According to vdW-DF2, Mn<sub>2</sub>SrAs<sub>2</sub> in P-3m1 has an atomic volume of 24.4 Å^3/atom.
According to MACE-MPA-0 (a learned potential that was trained on PBE), at its own relaxed structure and not DFT's, AlOCl in Pmmn has an atomic volume of 17.5 Å^3/atom. As measured, AlOCl (Pmmn) has a volume of 16.71 Å³/atom (diffraction).
At the BEEF-vdW level, Cs<sub>3</sub>As in P6<sub>3</sub>cm shows an atomic volume of 52.9 Å^3/atom. In the lab, it shows a volume of 46.77 Å³/atom (293 K, diffraction).
At the optB86b-vdW level, inverse Heusler Fe2CoSi in F-43m shows an atomic volume of 10.8 Å^3/atom.